Computed values

formula	symmetry	system	measured	functional	remark	result
KLaCu2Sb2S6	Pmn21	-	-	an optimally tuned hybrid with spin-orbit coupling	-	computed band gap 2.0 eV
Mo4Ta2Hf26C19N13	P4/mmm, tetragonal	-	-	r²SCAN	-	ρ_calc 12.70 g/cc; cohesion energy 7.73 eV atom⁻¹; density of states at the Fermi level 0.23 per eV per atom
Y2Lu2C3	I213, cubic	-	-	HSE06	-	computed band gap 1.1 eV
ScAlHf2N2	P63/mmc	(10-12) surface	-	r²SCAN	-	surface energy γ 1.9 J/m²
Th5K2Sb6	R-3m, rhombohedral	-	-	r2SCAN+rVV10	-	ρ_calc 6.77 g/cc; cohesion energy 4.82 eV atom⁻¹; density of states at the Fermi level 0.538 per eV per atom
NbCaO3	P-1, triclinic	-	-	r²SCAN	-	modulus of rigidity 61 GPa; modulus of elasticity 159 GPa
Be5Mg2KP5	P63/mmc, hexagonal	-	-	HSE06	-	computed band gap 0.2 eV
VTi3LaN5(001)	Pmmn, orthorhombic	-	-	r²SCAN	-	electron work function 1.9 eV
Rh3KO6	P63/m, hexagonal	-	-	r²SCAN	the magnetic order is undecided	magnetic moment per atom 0.1 Bohr magnetons per atom
Ba3Te2O7	C2/c, monoclinic	-	-	r²SCAN	-	bulk elastic modulus 55 GPa
Co7Sc4Ge6	Im-3m, cubic	-	-	r²SCAN	-	bulk elastic modulus 143 GPa
GdAsO4	I41/amd, tetragonal	-	-	HSE06	-	computed smallest direct band-gap energy E_g,dir 6.06 eV
Hf5Ge3Si2O20	I-4, tetragonal	-	-	r²SCAN	-	average volume per atom 10 Å3/atom
HfScSi	P4/nmm, tetragonal	-	-	r²SCAN	-	average volume per atom 20 Å3/atom
HfTaC2	I41/amd	-	HfTaC2 (alloy, Fm-3m): Young's modulus 523.8 GPa	r²SCAN	-	modulus of rigidity 220 GPa; modulus of elasticity 528 GPa
Al2RbCs2AsSe3	P21/m, monoclinic	-	-	r2SCAN+rVV10	-	average volume per atom 33 Å3/atom
Ca3Li4Si2N6	C2/c, monoclinic	-	-	r²SCAN	-	ρ_calc 2.88 g/cc; decomposition energy (negative if stable) 14 meV atom⁻¹; cohesion energy 4.52 eV atom⁻¹
Zr3InN2	P63/mmc, hexagonal	neutral N vacancy defect	-	r²SCAN	-	M_tot(with vacancy) − M_tot(pristine) 0.00 Bohr magnetons
LiMg14InSeS15	Cm	-	-	HSE06	-	formation energy -1.5 eV atom⁻¹
InCdLiI4	Pnma, orthorhombic	-	-	r²SCAN	-	formation energy -0.8 eV atom⁻¹
CsAsSe2	P21/c	-	-	r²SCAN	-	computed band gap 1.1 eV
Zr4MoGe3	I4/mcm	(112) surface	-	LDA	-	surface energy γ 2.2 J/m²
RuCa2N2	I4/mmm, tetragonal	-	-	r²SCAN	-	magnetic moment per atom 0.0 Bohr magnetons per atom
Pt4NiCa(10-10)	P-6m2, hexagonal	-	-	RPBE	-	H adsorption energy (RPBE) -0.64 eV; E_ads of OH (RPBE) -0.84 eV; RPBE ΔΔE_ads (H − OH) 0.20 eV
CrNiP2S6	P21, monoclinic	-	-	r2SCAN+rVV10	-	average volume per atom 19 Å3/atom
Pd3Au3Zn2Al4	P-3m1	(0001) surface	-	r²SCAN	-	electron work function 4.4 eV
SnCl2	P-3m1, trigonal	-	-	HSE06+D3	-	magnetic moment per atom 0.0 Bohr magnetons per atom
AlTaCo2	P4/mmm, tetragonal	-	-	r²SCAN	-	spin polarization of the current (negative for minority spin) 84 %; lowest intraband plasma frequency over all polarization directions 3.63 eV; plasma frequency maximized over polarization directions 4.32 eV; product of bulk resistivity and electron mean free path 16.1 10⁻¹⁶ Ω m²; resistivity × electron MFP, best axis 13.3 10⁻¹⁶ Ω m²; ρλ along the worst axis 17.9 10⁻¹⁶ Ω m²
PdNi3	P4/nmm, tetragonal	-	-	r²SCAN	-	ρ_calc 10.00 g/cc; decomposition energy (negative if stable) 46 meV atom⁻¹; cohesion energy 4.48 eV atom⁻¹; density of states at the Fermi level 1.20 per eV per atom
Ni2Cu6O7	Fm-3m, cubic	-	-	r2SCAN, with the LDA for the positron	-	perfect-crystal positron annihilation lifetime 110 ps
ScGa(BO3)2	R-3	-	-	r²SCAN	-	elongation of the Wulff polyhedron 1; flatness of the equilibrium crystal shape 1.33; percentage area of the main crystallographic form in the equilibrium habit 74 %; weighted surface energy of the Wulff shape 1.00 J/m²; energy of formation of a 5 nm nanocrystal -2.730 eV atom⁻¹; sphericity (Wulff construction) 0.89
B4AsP3	I-42m, tetragonal	-	-	an optimally tuned hybrid (PBE-based, with a spin-orbit correction)	-	computed lowest direct band gap minus fundamental band gap from the optimally tuned hybrid 0.16 eV